DFT results

In2Na (Imma, no. 74) was studied in r²SCAN, where its computed band gap equals 0.00 eV.
Within r²SCAN, RhSrO3 (Pm-3m, no. 221) is found to have an atomic volume of 12.3 Å³/atom.
Within r²SCAN, Sr2Zn2O7B2 (P-6, no. 174) is found to have an atomic volume of 13.5 Å³/atom.
Within HSE, BaZr(PO4)2 (P-3m1) is found to have a computed minimum direct band gap of 5.76 eV.
Within r2SCAN+rVV10, Ni3SrO6 (P-31m, no. 162) is found to have a crystallographic density Dx of 5.03 g/cm^3 and an atomization energy per atom of 4.91 eV/atom.
Within r²SCAN, U2BN (Cmcm, no. 63) is found to have a crystallographic density Dx of 13.93 g/cm^3, an energy relative to competing phases of 221 meV atom⁻¹, an atomization energy per atom of 6.24 eV/atom and an electronic density of states at the Fermi level N(EF) of 0.90 per eV per atom.
CsCuCl3 (Pm-3m) was studied in r2SCAN+rVV10, where its net magnetic moment μ equals 0.00 μB per atom.
Within G0W0 with spin-orbit coupling, La4O4Se3 (C2/m) is found to have a computed band gap of 2.11 eV. Measurements on La4O4Se3 (Amm2) find a band gap of 1.89 eV (diffuse reflectance).